PBEsol run on rock-salt TaC, biaxial ε∥ = -1.6%, (001) plane finished: lowest ω_opt(Γ) (< 0 if imaginary) = 533.5 1/cm, phonon-limited in-plane resistivity ρab at 300 K = 12.12 uOhm cm, phonon resistivity ρph parallel to c at T = 300 K = 16.56 uOhm cm, electron-phonon coupling parameter = 0.728, electronic MFP λe (T = 300 K) = 5.294 nm; vs experiment: unstrained TaC (Fm-3m): electron–phonon coupling constant 0.62; unstrained TaC (cubic (A1), Fm-3m): resistivity 25 μΩ cm; unstrained TaC (fcc, Fm-3m): resistivity 30 μΩ cm (pyrolytic deposit)
PBEsol run on antifluorite Na2S, biaxial ε∥ = -2%, (001) plane finished: volume per atom = 22.2 Å^3/atom; vs experiment: unstrained Na2S (Fm-3m): volume 23.39 Å³/atom (diffraction)
PBEsol run on C2 Cr1 Ti1 in #166 finished: elastic stiffness coefficient c13 = 178.4 GPa, elastic stiffness coefficient c33 = 574.2 GPa, elastic stiffness coefficient c44 = 233.6 GPa, Poisson's ratio νH in the Hill approximation = 0.222, longitudinal wave velocity of the polycrystalline aggregate = 10.13 km s⁻¹, S-wave velocity of the polycrystalline material = 6.057 km s⁻¹
PBE+D3(BJ) run on Cl4 Li1 Na3 in #221 finished: computed energy gap = 5.41 eV
PET-OMat-S+D3(BJ) (machine-learned potential) run on In1 N3 Sc1 Y1 in #156 finished: E_f = -1.29 eV per atom
LDA run on Cl1 F1 Li2 in #123 finished: conduction-band effective mass = 0.51 m_0
LAK run on Heusler LuPd2Pb in #225 finished: volume per atom = 20.8 Å^3/atom
PBEsol run on Cu2 O1 in #224, under uniaxial strain of +0.5% in the [001] direction finished: calculated density = 6.268 g/cm³, mean nearest-neighbour distance = 1.833 Å, minimum first-shell coordination distance d_min of O = 1.833 Å, d_max from O to its first coordination shell = 1.833 Å, average transverse strain = -0.234 %; vs experiment: unstrained Cu2 O1 (Pn-3m): density 6 g/cm³ (293 to 298 K)
WC run on Cl6 Cs2 Pb1 in #225, ε_biax = +2.4% in the (001) plane, all other strains zero finished: computed smallest direct gap = 1.454 eV
PBEsol run on N2 Ta1 V1 in #187 finished: elastic stiffness coefficient c33 = 888.9 GPa, elastic stiffness coefficient c44 = 253.1 GPa, Poisson's ratio νH in the Hill approximation = 0.207, longitudinal wave velocity of the polycrystalline aggregate = 7.834 km s⁻¹, S-wave velocity of the polycrystalline material = 4.762 km s⁻¹, θD from elastic constants = 737.7 K
rigid-ion Morse (force field) run on Mg1 O2 Sr1 in #123 finished: bulk modulus = 96 GPa
r2SCAN run on Cu in Fm-3m finished: near-Fermi-level density of states (DOS, window half-width ≈ 0.2 eV) = 0.285 states/eV per atom, Fermi velocity averaged over the Fermi surface = 11.41 10⁵ m/s, Drude plasma energy ħω_p averaged over directions = 9.276 eV, orientationally averaged ρλ figure of merit = 6.561 10⁻¹⁶ Ω m²; vs experiment: plasma energy 9.04 eV (unscreened Drude value)
PBEsol run on hcp Mg in P63/mmc finished: volume per atom = 22.5 Å^3/atom; vs experiment: volume 23.79 Å³/atom (diffraction)
PBE run on Pt1 Rh1 Ru2 in #99 finished: near-Fermi-level density of states (DOS, window half-width ≈ 0.2 eV) = 1.141 states/eV per atom, Fermi velocity averaged over the Fermi surface = 4.657 10⁵ m/s, Drude plasma energy ħω_p averaged over directions = 7.898 eV, ab-plane unscreened plasma frequency = 8.457 eV, c-axis Drude plasma frequency = 6.639 eV, orientationally averaged ρλ figure of merit = 4.593 10⁻¹⁶ Ω m²
PET-OMAD-S (machine-learned potential) run on B20 CoSi in #198 finished: Hill-averaged shear modulus GH = 120.0 GPa, Hill Young's modulus EH = 305.8 GPa, elastic stiffness coefficient c11 = 380.2 GPa, elastic stiffness coefficient c12 = 148.8 GPa, elastic stiffness coefficient c44 = 122.8 GPa, Poisson's ratio νH in the Hill approximation = 0.275; vs experiment: C11 345.3 GPa (single crystal, 300 K), C12 133.2 GPa (single crystal, 6.5 K, sound velocities), C44 115.9 GPa (single crystal, 300 K)
PET-OMAD-S (machine-learned potential) run on geikielite (MgTiO3) (remark: without LO-TO splitting) finished: highest optical phonon frequency at Γ = 695 1/cm; vs experiment: highest zone-centre phonon 714 cm⁻¹ (powder, 293 K, Raman spectroscopy)
r2SCAN run on Ge1 O4 Si1 in #82 finished: a = 4.968 Å, c-axis lattice parameter = 7.455 Å, calculated density = 2.973 g/cm³, mean nearest-neighbour distance = 1.641 Å
PBEsol run on C2 V1 Zr1 in #166 finished: near-Fermi-level density of states (DOS, window half-width ≈ 0.2 eV) = 0.433 states/eV per atom, Fermi velocity averaged over the Fermi surface = 4.098 10⁵ m/s, Drude plasma energy ħω_p averaged over directions = 4.520 eV, ab-plane unscreened plasma frequency = 4.193 eV, c-axis Drude plasma frequency = 5.110 eV, orientationally averaged ρλ figure of merit = 11.22 10⁻¹⁶ Ω m²
r2SCAN run on α-KHF2 in I4/mcm finished: conduction-band effective mass = 0.57 m_0
PBE run on B2 Ni1 W2 in #71 (remark: doubtful: it includes the strain energy of another functional's geometry) finished: E_f = -0.42 eV per atom
SevenNet-0 (machine-learned potential) run on AuInBi in P4/nmm finished: bulk modulus = 49 GPa
HSE06@PBE run on cubic perovskite CsCaF3 finished: computed energy gap = 9.37 eV
LDA run on Cs3 H4 K1 in #221 finished: bulk modulus = 13 GPa
PBE+D3(BJ) run on As1 B1 Ga1 N1 in #187, biaxial ε∥ = +0.5%, (0001) plane finished: elastic stiffness coefficient c44 = 7.94 GPa, strain energy per atom = 1.071 meV per atom, Poisson's ratio νH in the Hill approximation = 0.244
PET-OMat-S (machine-learned potential) run on Ga3 Ni2 in #164 finished: E_f = -0.40 eV per atom
PBEsol run on N4 Nb3 Ta1 in #187 finished: bulk modulus = 347 GPa
PBEsol run on CdZnS2 in P-4m2 finished: reciprocal of the direction-averaged inverse hole effective mass = 0.316 m_0, Hill-averaged shear modulus GH = 24.27 GPa, Hill Young's modulus EH = 65.24 GPa, elastic stiffness coefficient c11 = 108.5 GPa, elastic stiffness coefficient c12 = 37.94 GPa
optB88-vdW run on Ag1 Al1 Li2 in #216 finished: lowest ω_opt(Γ) (< 0 if imaginary) = 169.4 1/cm
SevenNet-l3i5 (machine-learned potential) run on antiperovskite Ni3CdN, biaxial ε∥ = +1%, (001) plane finished: volume per atom = 11.5 Å^3/atom; vs experiment: unstrained Ni3CdN (Pm-3m): volume 11.40 Å³/atom (diffraction)
LDA run on Ba2 Cl1 Cu1 O2 in #166 (remark: doubtful: it includes the strain energy of another functional's geometry) finished: E_f = -2.32 eV per atom
r2SCAN run on AlB2-type YB2 in P6/mmm finished: volume per atom = 12.1 Å^3/atom; vs experiment: volume 12.12 Å³/atom (diffraction)
PBEsol run on Ni1 Pd1 Sb2 Sc2 in #115 finished: S-wave velocity of the polycrystalline material = 2.915 km s⁻¹, θD from elastic constants = 358.5 K